Compound & Space group & Case & Theory & Result & measured \\
\hline
rhombohedral indium gallium aluminum oxide (InGa2AlO6) & R3 & -1.2% equibiaxial strain in (0001) & SevenNet-0 (machine-learned potential) & volume 10.3 Å³ per atom & - \\
rhombohedral lithium bismuth oxide (LiBiO3) & R-3 & - & SevenNet-l3i5 (machine-learned potential) & volume 13.1 Å³ per atom & - \\
tetragonal tin copper oxide (SnCuO2) & P4mm & - & PBE+D3(BJ) & formation energy -0.82 eV per atom & - \\
tetragonal ordered CsI0.5Br0.5 & P4/mmm & - & PET-MAD-S 1.6 (machine-learned potential) & shear modulus (Hill average) 8.58 GPa; Young's modulus (Hill average) 21.00 GPa; elastic constant C11 27.28 GPa; elastic constant C12 5.05 GPa; elastic constant C13 5.50 GPa; elastic constant C33 27.39 GPa & - \\
trigonal rubidium iron molybdenum oxide (RbFeMo2O8) & P-3m1 & - & PBE+U & lattice constant a 5.761 Å; lattice constant c 7.765 Å & a = 5.69, c = 7.48 Å \\
D022 VAl3 & I4/mmm & - & DFT (PBEsol) & density 3.797 g/cm³; mean distance to the nearest neighbour 2.644 Å; lattice constant a 3.739 Å; lattice constant c 8.249 Å; mean distance from the V site to its 12 nearest neighbours 2.737 Å & a = 3.78, c = 8.33 Å (D0_22) \\
cubic calcium cadmium cobalt oxide (CaCdCo4O8) & F-43m & - & DFT (PBE) & electron effective mass 0.94 electron masses & - \\
monoclinic Ir-Cu-Al compound IrCu2Al6 & P2/m & at 8 gigapascals & DFT-LDA & theoretical band gap 0.00 eV & - \\